Computed values

Compound & Symmetry & experimental value & Method & Average volume per atom [A^3/atom] \\
\hline
NaPSe$_2$ & R$\bar{3}$m, rhombohedral & - & HSE06 hybrid DFT & 21 \\
ScYS$_2$ & Cm, monoclinic & - & r2SCAN meta-GGA & 20 \\
HfO$_2$ & Pa$\bar{3}$, cubic & HfO2 (P21/c): volume = 11.53 Å³/atom (diffraction) & DFT (PBEsol) & 11 \\
Cs5AgO2Te & P4/mmm & - & GAM & 43 \\